Simulation summary

1. CrO₂Pd delafossite: r²SCAN (remark: not the ground state) largest spin moment on one atom 2.861 μB; vs observed: ordered moment 2.2 μB (delafossite, single crystal, for Cr, 2 K, single-crystal neutron diffraction)
2. CdMnSeTe (R3m, No. 160), +2% uniaxial deformation along [0001], cell otherwise fixed: SCAN (remark: not the ground state) largest spin moment on one atom 4.455 μB
3. CaFeO₅Ta (C2/c, No. 15): PBE+U largest spin moment on one atom 4.210 μB
4. CoCu₂S₄Sn (Fmm2, No. 42), -1% (001) biaxial strain: SCAN largest spin moment on one atom 2.203 μB
5. Mn4PbCr3O12 (Im-3): PBE+U largest spin moment on one atom 3.870 μB
6. CoCuF₆Fe (P321, No. 150): r²SCAN largest spin moment on one atom 3.840 μB
7. BrCrS, 2D slab, uniaxial strain εyy = -2.4%, y in-plane and ⊥ shortest lattice vector: WC largest spin moment on one atom 3.229 μB
8. Cs₂F₁₂Mn₃Pb (R3̄m, No. 166): PBE+U largest spin moment on one atom 4.190 μB
9. FLiMn₂O₃ (Pnma, No. 62): PBE+U largest spin moment on one atom 3.930 μB
10. CdCu₂O₆Pb₃ (P4mm, No. 99): HSE06 (remark: doubtful) largest spin moment on one atom 0.637 μB
11. BaMnO₄Y (Pnma, No. 62): r²SCAN largest spin moment on one atom 3.550 μB
12. MnNiTe₄Zn₂ (Pmm2, No. 25), +1% (001) biaxial strain: PBEsol (remark: doubtful) largest spin moment on one atom 3.926 μB
13. CoTe₂Zn (P4̄m2, No. 115), -1.5% (001) biaxial strain: B3LYP largest spin moment on one atom 2.225 μB
14. AsBa₂O₆V (Pm, No. 6), in the Ba₂SbVO₆ lattice: HSE06 (remark: doubtful: the k-mesh, or the interpolation on it, may be too coarse) largest spin moment on one atom 0.519 μB
15. FeNbO₆Pb₂ (P4/mmm, No. 123), +1.5% biaxial (100) strain at constant perpendicular cell length: PBE+U largest spin moment on one atom 4.172 μB; vs observed: unstrained PbFe0.5Nb0.5O3 (alloy, rhombohedral perovskite, R3): ordered moment 2.55 μB (polycrystal, for Fe, 4.2 K, neutron diffraction)
16. CrCuO₂ (C2/m, No. 12): LDA largest spin moment on one atom 2.840 μB; vs observed: CrCuO2 (R-3m): ordered moment 2.8 μB (single crystal, for Cr, 5 K, neutron diffraction)
17. BaFe₂O₈P₂ (P1̄, No. 2): LDA+U largest spin moment on one atom 3.650 μB; vs observed: BaFe2O8P2 (R-3): ordered moment 5 μB (for Fe, powder neutron diffraction)
18. CaCo₄O₈ (R3̄m, No. 166): PBE largest spin moment on one atom 0.435 μB
19. ordered MnS₀.₅Se₀.₅ (C222, No. 21), under +3.38% shear between [001] and [100]: RPBE largest spin moment on one atom 4.210 μB
20. shandite-type Co₃S₂Sn₂: PBE largest spin moment on one atom 0.358 μB; vs observed: ordered moment 0.32 μB (rhombohedral shandite-type, kagome Co layers, single crystal, for Co, 2 K, bulk magnetization)
21. HgMn₂Te₃ (I4̄m2, No. 119): PBEsol (remark: not the ground state) largest spin moment on one atom 4.225 μB
22. Ru2AlO4 (Fd-3m): PBEsol largest spin moment on one atom 0.386 μB
23. MnNiO₆Pt₂ (Pbam, No. 55): PBE+U largest spin moment on one atom 3.680 μB
24. FeO₇P₂Rb₂ (P4̄2₁m, No. 113): PBE+U largest spin moment on one atom 3.740 μB
25. CdMnTi2O6 (R3), -0.75% biaxial strain in the (0001) plane: LDA+U largest spin moment on one atom 4.562 μB
26. MnSbSe2I (C2/m), spins ferromagnetic: mBJ largest spin moment on one atom 4.317 μB
27. MnCl2, sheet: r²SCAN largest spin moment on one atom 4.436 μB
28. CrO₄Pb (P2₁/c, No. 14): r²SCAN largest spin moment on one atom 0.000 μB
29. CoNiO₂ (P2/m, No. 10), -3% (010) biaxial strain: PBEsol (remark: doubtful: the result may have an error that comes from the set-up or the analysis) largest spin moment on one atom 2.349 μB
30. AlBi₂FeO₆ (Pmm2, No. 25), +2% biaxial (001) strain at constant perpendicular cell length: LDA (remark: not the ground state) largest spin moment on one atom 4.059 μB
31. F₆Ni₄O (P6₃mc, No. 186): r²SCAN largest spin moment on one atom 1.760 μB
32. FeInMn₄O₇ (P6₃/mmc, No. 194): r²SCAN largest spin moment on one atom 4.460 μB